Computed values

PBE+D3(BJ) run on 3R-molybdenum disulfide in R3m, nanosheet, 1L nanosheet finished: electron effective mass = 0.48 m_e
PBE run on InAlPAs in R3m finished: calculated band gap = 0.80 eV
PBEsol run on Cu3AlIn2O6 in C2/m, (010) surface, 9.5 Å film finished: electron affinity = 3.85 eV
LDA run on molybdomenite (lead selenite), nanosheet, 2L finished: electron affinity = 3.11 eV
PBEsol run on ZrNb3C4 in R-3m, Hf substituting for Zr, 1 in 4 finished: density of states within about 0.4 eV of the Fermi level = 0.332 states/eV per atom
PBE run on HfTaSi in Amm2, Y dopant on a Hf site (next to 6 Si and 4 Ta), x_Y = 25% (remark: doubtful: the average over energy may be far from the value at the Fermi level itself, and can even change the other way) finished: density of states within about 0.4 eV of the Fermi level = 0.678 states/eV per atom
PET-MAD-S 1.6 (machine-learned potential) run on NaScAg2P2 in P-62m finished: volume = 18.3 Å³/atom
PBEsol run on TiTaAl6 in C2/m, (010) face, 7.6 Å thin film finished: surface energy = 2.09 J/m2
HSE06@PBE run on monoclinic AlGaO3 in C2/m finished: calculated band gap = 5.16 eV [lab value: AlGaO3 (alloy, R-3c): band gap = 6.45 eV (film, XPS energy-loss onset)]
optB88-vdW run on Hf2ZrS4Te2 in C2/m finished: hole mass (harmonic mean over directions) = 0.314 m_e
r²SCAN run on CdBe3S3Se in P3m1, Sb substituting for S (site 1 of 3), 1 in 12 finished: lattice constant a = 3.636 Å, lattice constant c = 12.53 Å, mean distance from the doped site to its nearest neighbour = 2.367 Å, change in volume per atom = 1.832 %
PET-OMat-S (machine-learned potential) run on ZrSiC2 in R3m finished: lowest optical phonon at the zone centre (negative if imaginary) = 137.7 cm⁻¹
r²SCAN run on BiTaS4 in Cm, nanosheet, 1L nanosheet finished: density of states within about 0.2 eV of the Fermi level = 0.199 states/eV per atom
HSE06@PBE run on InAlGa2P4 in Cm, (010) face, 4.0 Å thin film finished: calculated smallest direct gap = 2.881 eV
PBE run on SnSi in Pmma finished: lattice constant a = 4.287 Å, lattice constant b = 4.203 Å, lattice constant c = 12.23 Å, density = 4.425 g/cm³, mean distance to the nearest neighbour = 2.575 Å, shortest distance between two atoms other than H = 2.450 Å
PBE run on Ag2Ta2S3Te3 in Amm2, Pb dopant on an Ag site, 1/6 substitution finished: lattice constant a = 8.465 Å, lattice constant b = 3.570 Å, lattice constant c = 15.36 Å, mean distance from the doped site to its 2 nearest neighbours = 2.823 Å, change in volume per atom = 2.917 %
PBEsol run on SnGe3 in C2/m, (001) face, hydrogen-terminated film, 14.3 Å thick finished: electron affinity = 4.20 eV
PBEsol run on Mg2Ag3In3 in P-6m2, neutral Ag-on-Mg antisite (site 2 of 2), 24-atom cell (remark: doubtful) finished: density of states within about 0.4 eV of the Fermi level = 0.318 states/eV per atom
rSCAN run on 2H-tungsten ditelluride, nanosheet, 2L finished: electron affinity = 3.69 eV
r²SCAN run on inverse Heusler Mn2RuSi in F-43m (remark: doubtful) finished: density of states within about 0.2 eV of the Fermi level = 0.331 states/eV per atom, mean Fermi velocity = 2.461 10⁵ m/s, spin polarisation near the Fermi level = 99.19 %, largest spin moment on one atom = 3.157 μB
PBE run on BaPt5 in P6/mmm (remark: doubtful: the average over energy may be far from the value at the Fermi level itself, and can even change the other way) finished: density of states within about 0.4 eV of the Fermi level = 0.739 states/eV per atom
PBEsol run on CdMg3O4 in Amm2 finished: electron effective mass = 0.31 m_e
MACE-MPA-0 (machine-learned potential) run on HfSnGe2O8 in I-4, Al dopant on a Ge site (site 1 of 2), 1/8 substitution finished: substitution energy = -2.24 eV
LDA run on WTaSe2Te2 in P3m1 finished: density of states within about 0.4 eV of the Fermi level = 0.439 states/eV per atom
PBEsol run on Zr2Au in I4/mmm, (101) face, 12.6 Å thin film finished: mean distance to the nearest neighbour = 2.930 Å, distance between the film's outermost nuclei = 11.14 Å, shortest distance between two atoms = 2.896 Å
SevenNet-l3i5 (machine-learned potential) run on Sc2GeSiO7 in Cm finished: elastic Debye temperature = 578.9 K
PBEsol run on W2Mo5 in C2/m, (100) surface, 9.4 Å film finished: density of states within about 0.2 eV of the Fermi level = 0.929 states/eV per atom
HSE06 run on CaCl2-type calcium bromide in Pnnm, (001) face, 6.5 Å thin film finished: calculated band gap = 5.21 eV
PBEsol run on B1 strontium oxide, (110) face, 5.4 Å thin film finished: calculated band gap = 1.12 eV [lab value: bulk SrO (Fm-3m): band gap = 5.8 eV]
WC run on MgCd4Se3Te2 in R3m, (11-20) face, 6.6 Å thin film finished: ionization potential = 5.55 eV
LDA run on skippenite (Bi2Se2Te), nanosheet, 2L finished: ionization potential = 5.72 eV
WC run on AuCu3O2 in R-3m, (0001) surface, 11.6 Å film finished: electron affinity = 5.17 eV